w-BN, (10-10) slab, 6.6 Å thick film by non-SCC DFTB+LJ (tight binding) → theoretical min. direct gap 3.783 eV; vs measured: BN (hexagonal (h-BN), P63/mmc): smallest direct gap 6.45 eV (film, doped, 300 K, photocurrent excitation spectroscopy)
rutile ZnF2 (space group P42/mnm), (001) surface, 7.8 Å film by PBEsol → theoretical min. direct gap 3.565 eV; vs measured: bulk ZnF2 (P42/mnm): band gap 7.0 eV
MgHgTe2 (space group R3m, No. 160), (11-20) slab, 4.6 Å thick film by HSE06@PBE → theoretical min. direct gap 2.637 eV
Na2Ag3Cl5 (space group C2/m, No. 12), (010) slab, 7.9 Å thick film by HSEsol → theoretical min. direct gap 3.389 eV
zinc-blende GaP (space group F-43m, No. 216), (110) slab, 7.7 Å thick film by HSE06@PBE → theoretical min. direct gap 2.518 eV; vs measured: bulk GaP (F-43m): smallest direct gap 2.78 eV (298 K, at zone centre)
Cd2SSe (space group P3m1), (11-20) surface, 8.6 Å film by PBEsol+D3(BJ) → theoretical min. direct gap 1.612 eV
Al2PAs (space group R3m, No. 160), (11-20) slab, 9.9 Å thick film by revPBE → theoretical min. direct gap 1.287 eV
AgGaSeTe (space group Cc, No. 9), (010) slab, 8.6 Å thick film by HSE06@PBE → theoretical min. direct gap 2.084 eV